Calculated properties

| Formula | Symmetry | System | Functional | Result | experiment |
|---|---|---|---|---|---|
| trigonal AgCuBr$_2$ | No. 156 | +1% biaxial strain in the (0001) plane | DFT-PBE | a 4.215 Å; c-axis lattice parameter 7.086 Å; calculated density 5.044 g/cm³; avg. NN distance r$_{NN}$ 2.542 Å; d$_{min}$(Cu–first shell) 2.472 Å; distance from Cu to its farthest first-shell neighbor 2.535 Å | - |
| rhombohedral Ti$_2$CN | No. 166 | +1.2% uniaxial strain along [1-100] | DFT-PBE | a 3.058 Å; c-axis lattice parameter 14.85 Å; calculated density 5.081 g/cm³; avg. NN distance r$_{NN}$ 2.143 Å; d$_{min}$(Ti–first shell) 2.141 Å; distance from Ti to its farthest first-shell neighbor 2.170 Å | - |
| tetragonal La$_3$Ti$_2$N$_3$O$_4$ | No. 119 | - | DFT-PBEsol | a 3.904 Å; c-axis lattice parameter 20.53 Å; calculated density 6.563 g/cm³; avg. NN distance r$_{NN}$ 2.132 Å; d$_{min}$(La–first shell) 2.331 Å; distance from La to its farthest first-shell neighbor 2.912 Å | - |
| MnCoFe6 | Pmm2 | at 16 GPa | DFT-PBEsol | a 3.808 Å; b 4.808 Å; c-axis lattice parameter 4.168 Å; calculated density 9.769 g/cm³; avg. NN distance r$_{NN}$ 2.353 Å; d$_{min}$(Mn–first shell) 2.360 Å | - |
| monoclinic Ga$_6$Al$_2$NP$_7$ | No. 6 | - | DFT-PBE | a 9.319 Å; b 3.817 Å; c-axis lattice parameter 9.330 Å; calculated density 3.738 g/cm³; avg. NN distance r$_{NN}$ 2.278 Å; β angle of the conventional unit cell 109.8 deg | - |
| rhombohedral Ba$_3$AsPO$_8$ | No. 160 | - | DFT (r2SCAN) | a 5.701 Å; c-axis lattice parameter 21.17 Å; calculated density 5.400 g/cm³; avg. NN distance r$_{NN}$ 1.862 Å; d$_{min}$(O–first shell) 1.541 Å; distance from O to its farthest first-shell neighbor 1.702 Å | - |
| monoclinic TaVO$_5$ | No. 8 | +4.5% uniaxial strain along [100] | DFT-PBEsol | a 12.95 Å; b 3.671 Å; c-axis lattice parameter 3.850 Å; calculated density 5.659 g/cm³; avg. NN distance r$_{NN}$ 1.808 Å; d$_{min}$(Ta–first shell) 1.909 Å | - |
| monoclinic Cd$_3$HgS$_2$Se$_2$ | No. 8 | - | DFT (r2SCAN) | a 15.73 Å; b 4.265 Å; c-axis lattice parameter 7.379 Å; calculated density 5.772 g/cm³; avg. NN distance r$_{NN}$ 2.587 Å; β angle of the conventional unit cell 118.0 deg | - |
| tetragonal KScCo$_2$O$_6$ | No. 123 | - | DFT-PBEsol | a 5.388 Å; c-axis lattice parameter 3.468 Å; calculated density 4.914 g/cm³; avg. NN distance r$_{NN}$ 1.971 Å | - |
| orthorhombic Fe$_9$PtSn$_2$ | No. 65 | - | DFT-PBEsol | a 5.258 Å; b 15.78 Å; c-axis lattice parameter 3.739 Å; calculated density 10.01 g/cm³; avg. NN distance r$_{NN}$ 2.597 Å; d$_{min}$(Pt–first shell) 2.607 Å | - |
| Zr2TaNb2N5 | Imm2 | +1% uniaxial strain along [100] | DFT (r2SCAN) | a 3.193 Å; b 4.453 Å; c-axis lattice parameter 15.86 Å; calculated density 9.116 g/cm³; avg. NN distance r$_{NN}$ 2.217 Å; d$_{min}$(N–first shell) 2.180 Å | - |
| tetragonal B$_7$N$_6$P | No. 119 | +0.75% biaxial strain in the (001) plane | DFT-PBEsol | a 2.656 Å; c-axis lattice parameter 26.27 Å; calculated density 3.417 g/cm³; avg. NN distance r$_{NN}$ 1.611 Å; d$_{min}$(B–first shell) 1.587 Å; distance from B to its farthest first-shell neighbor 1.596 Å | - |
| tetragonal Bi$_2$ScAlO$_6$ | No. 123 | at 4 GPa | DFT (r2SCAN) | a 3.906 Å; c-axis lattice parameter 7.670 Å; calculated density 8.313 g/cm³; avg. NN distance r$_{NN}$ 2.051 Å; d$_{min}$(Bi–first shell) 2.689 Å; distance from Bi to its farthest first-shell neighbor 2.786 Å | - |
| monoclinic CuCrO$_2$ (cuprous chromite) | No. 12 | -0.5% biaxial strain in the (001) plane | DFT-PBEsol | a 4.906 Å; b 2.944 Å; c-axis lattice parameter 5.976 Å; calculated density 5.876 g/cm³; avg. NN distance r$_{NN}$ 1.873 Å; d$_{min}$(Cr–first shell) 1.969 Å | - |
| SnGe2Si3N8 | Pm | -2.4% biaxial strain in the (010) plane | DFT-PBE | a 7.672 Å; b 3.096 Å; c-axis lattice parameter 7.804 Å; calculated density 4.666 g/cm³; avg. NN distance r$_{NN}$ 1.780 Å; d$_{min}$(Sn–first shell) 1.974 Å | - |
| rhombohedral Pb$_3$Ge$_2$Te$_5$ | No. 166 | -2% biaxial strain in the (10-10) plane | DFT-PBEsol | a 4.417 Å; c-axis lattice parameter 53.35 Å; calculated density 7.914 g/cm³; avg. NN distance r$_{NN}$ 3.042 Å; d$_{min}$(Pb–first shell) 3.165 Å; distance from Pb to its farthest first-shell neighbor 3.192 Å | - |
| hexagonal MgZnSe$_2$ | No. 186 | +3.6% biaxial strain in the (0001) plane | DFT-PBE | a 4.297 Å; c-axis lattice parameter 13.21 Å; calculated density 3.894 g/cm³; avg. NN distance r$_{NN}$ 2.540 Å; d$_{min}$(Zn–first shell) 2.487 Å; distance from Zn to its farthest first-shell neighbor 2.586 Å | - |
| monoclinic Cd$_3$STe$_2$ | No. 8 | at 2 GPa | DFT (r2SCAN) | a 19.14 Å; b 4.425 Å; c-axis lattice parameter 8.878 Å; calculated density 5.671 g/cm³; avg. NN distance r$_{NN}$ 2.636 Å; d$_{min}$(S–first shell) 2.524 Å | - |
| tetragonal CdHgSe$_2$ | No. 115 | +0.5% biaxial strain in the (001) plane | DFT-PBE | a 4.435 Å; c-axis lattice parameter 6.169 Å; calculated density 6.444 g/cm³; avg. NN distance r$_{NN}$ 2.695 Å; d$_{min}$(Se–first shell) 2.689 Å; distance from Se to its farthest first-shell neighbor 2.714 Å | - |
| rhombohedral HfTi$_6$C$_2$N$_5$ | No. 160 | -1.2% biaxial strain in the (0001) plane | DFT-PBEsol | a 2.991 Å; c-axis lattice parameter 52.23 Å; calculated density 6.893 g/cm³; avg. NN distance r$_{NN}$ 2.113 Å; d$_{min}$(Hf–first shell) 2.186 Å; distance from Hf to its farthest first-shell neighbor 2.198 Å | - |
| monoclinic Ge$_2$SSe | No. 12 | - | DFT-PBEsol | a 12.78 Å; b 3.852 Å; c-axis lattice parameter 6.666 Å; calculated density 5.268 g/cm³; avg. NN distance r$_{NN}$ 2.704 Å; β angle of the conventional unit cell 99.95 deg | - |
| hexagonal V$_2$Al$_3$C$_4$ | No. 194 | - | DFT-PBE | a 3.228 Å; c-axis lattice parameter 20.66 Å | - |
| orthorhombic Eu$_2$Pd$_5$AlSi$_4$ | No. 47 | - | PBE+U | a 4.153 Å; b 5.274 Å; c-axis lattice parameter 9.705 Å | - |
| monoclinic LiAuS$_2$ | No. 15 | - | DFT-PBE | a 12.30 Å; b 4.359 Å; c-axis lattice parameter 6.318 Å; calculated density 5.472 g/cm³; avg. NN distance r$_{NN}$ 2.399 Å | - |
| tetragonal Fe$_6$PtNi | No. 123 | - | DFT-PBEsol | a 3.908 Å; c-axis lattice parameter 6.184 Å; calculated density 10.36 g/cm³; avg. NN distance r$_{NN}$ 2.468 Å; d$_{min}$(Pt–first shell) 2.541 Å; distance from Pt to its farthest first-shell neighbor 3.092 Å | - |
| hexagonal SrTiO$_3$ (STO) | No. 194 | +3.6% biaxial strain in the (0001) plane | DFT-PBEsol | a 5.749 Å; c-axis lattice parameter 13.41 Å; calculated density 4.761 g/cm³; avg. NN distance r$_{NN}$ 2.096 Å; d$_{min}$(Ti–first shell) 1.921 Å; distance from Ti to its farthest first-shell neighbor 2.019 Å | unstrained SrTiO3 (Pm-3m): density = 5.13 g/cm³ (specific gravity) |
| trigonal Si$_3$C$_2$Ge | No. 156 | at 1.5 GPa | rev-vdW-DF2 | a 3.020 Å; c-axis lattice parameter 20.79 Å; calculated density 3.661 g/cm³; avg. NN distance r$_{NN}$ 1.975 Å; d$_{min}$(Ge–first shell) 2.492 Å; distance from Ge to its farthest first-shell neighbor 2.531 Å | - |
| SnGe9Si6 | P3m1 | +1.2% biaxial strain in the (0001) plane | DFT-PBE | a 4.072 Å; c-axis lattice parameter 26.35 Å; calculated density 4.129 g/cm³; avg. NN distance r$_{NN}$ 2.459 Å; d$_{min}$(Sn–first shell) 2.584 Å; distance from Sn to its farthest first-shell neighbor 2.632 Å | - |
| hexagonal-diamond Ge | P63/mmc | - | DFT-PBE | a 4.064 Å; c-axis lattice parameter 6.699 Å; calculated density 5.034 g/cm³; avg. NN distance r$_{NN}$ 2.493 Å; d$_{min}$(Ge–first shell) 2.493 Å; distance from Ge to its farthest first-shell neighbor 2.507 Å | Ge (P63/mmc): a = 3.986, c = 6.577 Å (nanostructure, synchrotron X-ray diffraction); Ge (diamond, Fd-3m): density = 5.32 g/cm³ (298 K) |
| tetragonal PTO | - | -1% biaxial strain in the (001) plane | DFT-PBE | a 3.803 Å; c-axis lattice parameter 4.855 Å; calculated density 7.166 g/cm³; avg. NN distance r$_{NN}$ 1.989 Å; d$_{min}$(Ti–first shell) 1.750 Å; distance from Ti to its farthest first-shell neighbor 1.750 Å | unstrained PbTiO3 (P4mm): density = 7.96 g/cm³; unstrained PbTiO3 (tetragonal perovskite, P4mm): a = 3.904, c = 4.15 Å (298 K) |
| alpha-gallium(III) oxide | No. 167 | -2% uniaxial strain along [0001] | DFT (r2SCAN) | a 5.022 Å; c-axis lattice parameter 13.20 Å; calculated density 6.476 g/cm³; avg. NN distance r$_{NN}$ 1.928 Å; d$_{min}$(O–first shell) 1.928 Å; distance from O to its farthest first-shell neighbor 2.069 Å | unstrained Ga2O3 (R-3c): a = 4.982, c = 13.433 Å (powder); unstrained Ga2O3 (α (corundum type), R-3c): density = 6.4762 g/cm³ (297 K, X-ray density) |
| In2Al2N3As | Cm | +1.2% uniaxial strain along [010] | DFT-PBEsol | a 11.28 Å; b 3.562 Å; c-axis lattice parameter 6.183 Å; calculated density 5.415 g/cm³; avg. NN distance r$_{NN}$ 2.029 Å; d$_{min}$(Al–first shell) 1.876 Å | - |